Calculated properties

SevenNet-l3i5 (machine-learned potential) run on O6ScSr2Ta (space group Amm2, #38) (remark: without LO-TO splitting) finished: top zone-centre optical mode = 769 cm⁻¹
AM05 run on AlCl12K4Ta (space group R-3m, #166), +2.4% (10-10) biaxial strain finished: harmonic mean of the directional hole effective masses = 2.086 m0
PBE run on calcium titanium trioxide (space group R3m, #160) finished: E_form = -3.11 eV atom⁻¹; vs observed: CaTiO3 (Pnma): formation enthalpy -1660.6 kJ/mol (298 K)
PBE run on HfO8TiZr2 (space group P-42m, #111) finished: E_form = -3.35 eV atom⁻¹
PBE+D3(BJ) run on 2H-WSe2 (space group P63/mmc), +1.6% biaxial strain in the (0001) plane finished: unit-cell edge length a = 3.333 Å, unit-cell parameter c = 12.71 Å, density ρ = 9.280 g/cm3, mean nearest-neighbor separation = 2.546 Å, shortest W–neighbor distance in the first coordination shell = 2.546 Å, longest W bond length in the first coordination shell = 2.546 Å; vs observed: unstrained WSe2 (hexagonal, P63/mmc): a = 3.29, c = 12.95 Å, density 9 g/cm³
PBE+D3(BJ) run on Mo2Se3Te (space group P3m1) (remark: doubtful) finished: static k value = 16.4
PBEsol run on ordered In0.5Ga0.5N (space group P3m1, #156) finished: volume per atom = 13.4 A^3/atom
PBE run on ilmenite cadmium metatitanate (space group R-3, #148) (remark: without LO-TO splitting) finished: top zone-centre optical mode = 657 cm⁻¹; vs observed: highest zone-centre phonon 694 cm⁻¹ (powder, Raman spectroscopy)
WC run on C5TaZr4 (space group I4/mmm, #139) finished: near-Fermi-level density of states (DOS, window half-width ≈ 0.2 eV) = 0.203 states/eV per atom
PBE run on Hf2NaO6Sc (space group I-42m, #121), under 16 GPa pressure finished: harmonic mean of the directional hole effective masses = 1.199 m0
MACE-MPA-0 (machine-learned potential) run on BGaN3Y (space group P3m1, #156) finished: wavenumber of the lowest-lying optical phonon at the Brillouin zone centre (negative if imaginary) = -177.9 cm⁻¹
mBJ run on thortveitite-type indium digermanate (space group C2/m, #12), under 2.5 GPa pressure finished: computed lowest direct bandgap = 4.176 eV; vs observed: In2Ge2O7 (C2/m) at ambient pressure: band gap 4.43 eV
PBEsol run on beta-Sn (space group I41/amd) finished: wavenumber of the lowest-lying optical phonon at the Brillouin zone centre (negative if imaginary) = 45.10 cm⁻¹
r²SCAN run on ordered AlAs0.25P0.75 (space group P-43m, #215) (remark: doubtful: it includes the strain energy of another functional's geometry) finished: E_form = -0.72 eV atom⁻¹
PBEsol run on CHf2N (space group R-3m, #166), -0.5% (0001) biaxial strain finished: unit-cell edge length a = 3.203 Å, unit-cell parameter c = 15.81 Å, density ρ = 13.58 g/cm3, mean nearest-neighbor separation = 2.266 Å, shortest C–neighbor distance in the first coordination shell = 2.261 Å, longest C bond length in the first coordination shell = 2.261 Å
PBE+U run on Cs2F9Fe2Rb (space group P63/mmc, #194) finished: magnetic moment per atom = 0.71 μB per atom